Formula & Symmetry & Functional & Remark & Formation enthalpy [eV/atom] & measured \\
\hline
CaF2-type platinum dialuminide & - & PBEsol & - & -0.9 & formation enthalpy -252 kJ/mol (quoted from the de Boer and Pretorius compilations) \\
MgYAg₂ & Fm3̄m, No. 225 & LAK & doubtful: it includes the strain energy of another functional's geometry & -0.2 & - \\
Hf₄ZnGaN₂ & P6̄m2, No. 187 & PBEsol & - & -1.1 & - \\
BaSe₂S & Cc, No. 9 & r2SCAN & doubtful: it relaxed to a cell whose proportions differ from the given one's by over 8% & -1.1 & - \\